Calculated properties

With LDA, we obtain for VTa2NbC4 (space group Pmm2, no. 25) (-2.25% uniaxial strain along [100]) (remark: doubtful: the average over energy may be far from the value at the Fermi level itself, and can even change the other way) a density of states within about 0.2 eV of the Fermi level of 0.385 states/eV per atom.
With PET-MAD-S 1.6 (machine-learned potential), we obtain for Al2PAs (space group R3m, no. 160) (+1.5% biaxial strain in the (0001) plane) an energy relative to the unstrained cell of 4.818 meV/atom and a mean in-plane stress, positive in tension of 2.353 GPa.
As measured, Ga4As3P (alloy, F-43m) has a band gap of 1.72 eV (film, photoluminescence). With LDA, we obtain for Ga4As3P (space group P-43m) a calculated band gap of 0.76 eV.
With PBE, we obtain for YMn2Ge2C (space group P4/mmm, no. 123) a net moment of 0.23 μB per atom.
As measured, WN (phase not stated) has a Young's modulus of 390 GPa (single crystal). Calculations on hexagonal WN (space group P-6m2, no. 187) with PBEsol yield a density of states within about 0.2 eV of the Fermi level of 0.492 states/eV per atom, a mean Fermi velocity of 7.380 10⁵ m/s, a shear modulus (Hill average) of 177.3 GPa, a Young's modulus (Hill average) of 464.4 GPa, an energy relative to the wurtzite structure of -64.76 meV/atom and a Poisson's ratio (Hill average) of 0.309.
Calculations on half-Heusler HfPtGe with LDA (remark: without LO-TO splitting) yield a top optical phonon of 196 cm⁻¹.
With r2SCAN, we obtain for Ba2NbTiO6 (space group P4/mmm) (+6.75% shear strain between [100] and [001]) a density of states within about 0.2 eV of the Fermi level of 0.232 states/eV per atom, an energy relative to the unstrained cell of 20.40 meV/atom and a shear stress of 7.319 GPa.
With PBE, we obtain for Ba2ZrNbO6 (space group Fm-3m, no. 225) a density of states within about 0.2 eV of the Fermi level of 0.217 states/eV per atom.
With PBEsol, we obtain for Pb3CdSeTe3 (space group Amm2, no. 38) (+1.2% shear strain between [010] and [100]) a hole mass (harmonic mean over directions) of 0.092 m_e, an energy relative to the unstrained cell of 0.193 meV/atom and a shear stress of 0.158 GPa.
With MACE-MPA-0 (machine-learned potential), we obtain for Sr2HfSnO6 (space group P4/m, no. 83) a lowest optical phonon at the zone centre (negative if imaginary) of 50.93 cm⁻¹.
Calculations on CoSi (space group F-43m, no. 216) with WC yield a volume of 15.9 Å³ per atom.
Calculations on MnFePt6 (space group P4/mmm, no. 123) with PW91 yield a net moment of 1.11 μB per atom.
With SevenNet-0 (machine-learned potential), we obtain for SnSi3O8 (space group Cmmm, no. 65) a volume of 9.1 Å³ per atom.
Calculations on Ag2ZnSnS4 (space group I-42m, no. 121) with LDA (remark: doubtful: the gap is so narrow that the bands may be crossed or inverted) yield a calculated band gap of 0.10 eV.
With PBEsol, we obtain for γ-Sn3N4 (remark: doubtful) an elastic constant C12 of 133.1 GPa, a Poisson's ratio (Hill average) of 0.265 and a longitudinal speed of sound in a polycrystal of 6.448 km/s.
Calculations on CaGa2P2 (space group P63/mmc, no. 194) (+2.4% biaxial strain in the (0001) plane) with CHGNet 0.3.0 (machine-learned potential) yield an energy relative to the unstrained cell of 5.346 meV/atom and a mean in-plane stress, positive in tension of 1.644 GPa.
Calculations on a nanosheet of InTe with PBEsol yield a calculated smallest direct gap of 1.419 eV.
Calculations on TaNbO5 (space group Pmm2, no. 25) (-3% uniaxial strain along [001], other dimensions held) with PBE yield a mean distance to the nearest neighbour of 1.906 Å, a shortest distance from Ta to its first shell of neighbours of 1.902 Å and a longest distance from Ta to its first shell of neighbours of 2.222 Å.
With HSE06, we obtain for a sheet of Zr2Se3Te an electron affinity of 5.20 eV.
With PBE0@PBE, we obtain for Ag2TaNbO6 (space group P4/mmm, no. 123) (on the lattice of K2TaNbO6) a calculated band gap of 4.06 eV.
Calculations on Hf4Zr2CN5 (space group Cm) with rSCAN yield a calculated band gap of 0.00 eV.
With PBEsol, we obtain for MgGeN2 (space group P3m1, no. 156) (+1% biaxial strain in the (0001) plane) a lowest optical phonon at the zone centre (negative if imaginary) of 157.6 cm⁻¹.
Calculations on TiCoCuPt (space group P4mm, no. 99) with PBEsol yield a volume of 13.0 Å³ per atom.
With PET-OMAD-S (machine-learned potential), we obtain for Pb2SeTe (space group P4/mmm, no. 123) (+1.5% uniaxial strain along [110]) a volume of 31.5 Å³ per atom.